First-principles data

| Compound | Symmetry | Case | Functional | Remark | Result | experiment |
|---|---|---|---|---|---|---|
| ordered Ba₀.₈₇₅Sr₀.₁₂₅Bi₂O₆ | P3̄1m | - | r2SCAN | - | magnetic moment 0.0 μ_B/atom | - |
| defect chalcopyrite CdIn₂Se₄ | - | - | a search for surface states (r2SCAN+rVV10) | may differ on a face or cut of like energy | computed in-gap extent of unoccupied surface states below the bulk CBM 0.00 eV; computed extent of occupied surface states into the band gap 0.59 eV; computed energy range of the band gap covered by surface states 0.59 eV | - |
| Al₅As₃Se₃ | Cm | neutral Al vacancy defect | r2SCAN | - | net magnetic moment of the vacancy supercell relative to the pristine supercell 0.00 μB | - |
| B2 ScRu(1 1 1) surface | Pm3̄m | - | r2SCAN | - | electron work function 3.8 eV | - |
| La₃Pd₄(101̄0) surface | R3̄ | - | r2SCAN+rVV10 | - | electron work function 2.8 eV | - |
| Ba₂SiTe₄(0 1 0) surface | P2₁/m | - | r2SCAN | - | γ_surf 0.2 J/m2 | - |
| CaAl2O4 | P21/m | - | PBE0 | - | magnetic moment 0.0 μ_B/atom | - |
| chalcopyrite LiInSe₂ | - | - | evGW0 from r2SCAN | - | smallest direct gap from eigenvalue self-consistent GW0 3.26 eV | LiInSe2 (Pna21): band gap = 2.85 eV |
| Na₃YSi₂O₇ | P6₃ | - | r2SCAN | - | average volume per atom 14 Å³ per atom | - |
| PrPt₃P | P4/nmm | - | r2SCAN | - | heat of formation -1.1 eV per atom | - |
| SrMg₂O₃(0 1 1) surface | Immm | - | r2SCAN | - | γ_surf 1.2 J/m2 | - |
| ScMnGe | Pnma | - | r2SCAN | - | magnetic moment 0.0 μ_B/atom | - |
| Mg₂As₂O₇ | C2 | - | r2SCAN | - | mass density 3.97 g cm⁻³; formation energy with respect to competing phases -5 meV atom⁻¹; energy of cohesion 4.69 eV per atom | Mg2As2O7 (thortveitite type, C2/m): density = 3.982 g/cm³ (directly measured density) |
| Th₂Al₃Si(202̄1) surface | P6/mmm | - | r2SCAN | - | γ_surf 1.2 J/m2 | - |
| CoNi | Pmma | - | r2SCAN | - | maximum on-site magnetic moment 2.04 μB; magnetic polarization J 1.45 T; absolute DOS spin polarization at EF 52 %; energy gain of the FM state over the most stable alternative spin configuration 102 meV per magnetic atom | Co0.5Ni0.5 (alloy, Fm-3m): saturation moment per atom = 1.14 μB; CoNi (alloy, Fm-3m): ordered moment = 1.8 μB (for Co, neutron diffuse scattering) |
| V₆IrSi | Pm3̄ | - | r2SCAN | - | heat of formation -0.5 eV per atom | - |
| CaAg₂Zn₃ | P6/mmm | - | PBEsol | - | computed VBM–CBM gap 0.0 eV | - |
| BiInS₂ | P2₁/m | - | HSE06 | - | heat of formation -0.3 eV per atom | - |
| Li₂Ta₃N₅ | C2/m | - | PBEsol | - | average volume per atom 10 Å³ per atom | - |
| CaRhSn₂ | Cmcm | - | r2SCAN | - | heat of formation -0.7 eV per atom | - |
| LaMg₅Zn₂(1 2 1) surface | Immm | - | r2SCAN | - | electron work function 3.7 eV | - |
| Sr₂La₂O₅ | Cmcm | - | r2SCAN+rVV10 | - | average volume per atom 17 Å³ per atom | - |
| CsCl-type TiOs(3 1 0) surface | - | - | r2SCAN | - | electron work function 3.8 eV | - |
| MgZn4S5 | Cmc21 | neutral S vacancy, S-rich | r2SCAN | - | formation energy 4.0 eV | - |
| ordered AlAs₀.₅P₀.₅ | P4̄m2 | O in an interstitial position | r2SCAN, against HSE06's band edges | - | acceptor transition level relative to the valence band maximum 1.29 eV; depth ΔE of the deepest defect level from the closer of Ec and Ev 0.63 eV | - |
| K₂ZnTe₂(0 1 0) surface | Ibam | - | r2SCAN+rVV10 | - | semilocal electron affinity χ = E_vac − EC 1.75 eV; ionization potential (semilocal DFT) 4.05 eV | - |
| ordered Gd₃Ta₀.₂₅Nb₀.₇₅O₇ | C2/m | - | HSE06 | - | computed VBM–CBM gap 4.3 eV | - |
| YZr₅N₄ | C2/m | - | r2SCAN | - | average volume per atom 15 Å³ per atom | - |
| MnPdTe4 | C2/m | - | r2SCAN+rVV10 | - | maximum on-site magnetic moment 3.71 μB; magnetic polarization J 0.00 T; absolute DOS spin polarization at EF 0.00 %; energy gain of the FM state over the most stable alternative spin configuration -7 meV per magnetic atom | - |
| Mg₂ZnTe₃ | Cc | - | optB86b-vdW | - | average volume per atom 32 Å³ per atom | - |
| Li2SrSiO4 | P3121 | - | an estimate of Ce³⁺'s light (r2SCAN+U ΔSCF and a learned potential's force constants) | - | estimated Stokes shift for trivalent cerium 0.26 eV; estimated PL linewidth of each Ce(III) doublet component at T = 300 K 218 meV | - |
| CuIn₂AsS₂ | I4̄m2 | N in an interstitial position | r2SCAN, against HSE06's band edges | - | position of the defect's donor level below E_CBM 0.34 eV; depth ΔE of the deepest defect level from the closer of Ec and Ev 0.30 eV | - |